Ta3TiC2Ge2 in P3m1 was studied in PBEsol+DMFT, where its theoretical energy band gap equals 0.00 eV.

Gd2S3-type Y2O3 (at 10 GPa) was studied in HSE06, where its theoretical energy band gap equals 4.21 eV. As measured, Y2O3 (bixbyite, Ia-3) at ambient pressure has a band gap of 5.5 eV.

Within rMS-RPBEl, In5N3PAs in R3m is found to have a theoretical energy band gap of 0.00 eV.

TaNbWMo in F-43m (+1.5% uniaxial strain along [001]) was studied in SevenNet-l3i5 (machine-learned potential), where its atomic volume equals 17.1 Å³/atom.